Q: What does r2SCAN give for orthorhombic LaRh₅Si₂ (Immm)?
A: The calculated bandgap is 0.0 eV.

Task: estimate the r2SCAN0 result for tetragonal LiMgGaF₆ (P4₂nm).
Answer: calculated bandgap 10.3 eV

Q: What does HSE06 give for tetragonal ordered ZnGe₀.₅Si₀.₅As₂ (I-4)?
A: The calculated bandgap is 1.4 eV.

Q: What does HSE06 give for monoclinic ordered ZnSn₀.₅Si₀.₅N₂ (Pc)?
A: The calculated bandgap is 2.9 eV.

Q: What does DD-r2SCANH with spin-orbit coupling give for Mg3CdS4 (P-43m)?
A: The calculated bandgap is 4.8 eV.

Task: estimate the HSE06 result for Ba2CdSe3 (Pnma).
Answer: calculated bandgap 2.6 eV

Q: What does HSE06 give for CuNbO3 (C2/m)?
A: The calculated bandgap is 2.4 eV.
In experiments on CuNbO3 (C2/m), the band gap is 1.89 eV (powder, diffuse reflectance).

Task: estimate the HSE06 result for monoclinic ordered CuInSe₀.₅S₁.₅ (C2).
Answer: calculated bandgap 1.1 eV
Measurements on CuInSe0.5S1.5 (alloy, I-42d) find a band gap of 1.3 eV (film, spray pyrolysis).

Q: What does HSE06 give for monoclinic Ba₃V₄O₁₃ (C2/c)?
A: The calculated bandgap is 4.6 eV.

Task: estimate the r2SCAN result for Ca2ScPt7As3 (I-4m2).
Answer: calculated bandgap 0.0 eV

Q: What does HSE06 give for trigonal Ge₂Sb₂Se₅ (P-3m1)?
A: The calculated bandgap is 0.5 eV.

Task: estimate the an optimally tuned hybrid with spin-orbit coupling result for rhombohedral InGeTe₃ (R-3).
Answer: calculated bandgap 0.9 eV

Task: estimate the HSE06 result for trigonal Ti₈Al₄C₃O (P-3m1).
Answer: calculated bandgap 0.0 eV

Task: estimate the HSE06 result for hexagonal octalithium silicate (Li₈SiO₆) (P6₃cm).
Answer: calculated bandgap 6.5 eV

Task: estimate the HSE06 result for monoclinic strontium indate (SrIn₂O₄) (P2₁/c).
Answer: calculated bandgap 2.7 eV
Experimentally, SrIn2O4 (tunnel structure, Pnma) has a band gap of 3.6 eV.

Q: What does HSE06 give for monoclinic CaSc₂Te₄ (C2/m)?
A: The calculated bandgap is 1.4 eV.

Q: What does HSE06 give for Rb2AgTaS4 (Fddd)?
A: The calculated bandgap is 3.5 eV.

Q: What does HSE06 give for rhombohedral LuScN₂ (R-3m)?
A: The calculated bandgap is 0.8 eV.

Q: What does r2SCAN0 give for triclinic Y₄Zr₃O₁₂ (P-1)?
A: The calculated bandgap is 7.0 eV.

Q: What does HSE06 give for CaGd2O4 (Pnma)?
A: The calculated bandgap is 5.0 eV.

Q: What does HSE06 give for orthorhombic Ag₂S₃ (Fdd2)?
A: The calculated bandgap is 1.7 eV.

Task: estimate the DD-RSH-CAM with spin-orbit coupling result for monoclinic strontium orthosilicate.
Answer: calculated bandgap 8.3 eV

Task: estimate the HSE06 result for monoclinic LaCO (C2/m).
Answer: calculated bandgap 4.5 eV

Q: What does HSE06 give for MgInGaTe4 (I-4)?
A: The calculated bandgap is 1.4 eV.